DFT results

| Formula | experiment | Functional | Volume [Å³ per atom] |
|---|---|---|---|
| cubic zirconium oxide sulfide | volume = 15.40 Å³/atom (diffraction) | PET-OMAD-S (machine-learned potential) | 15 |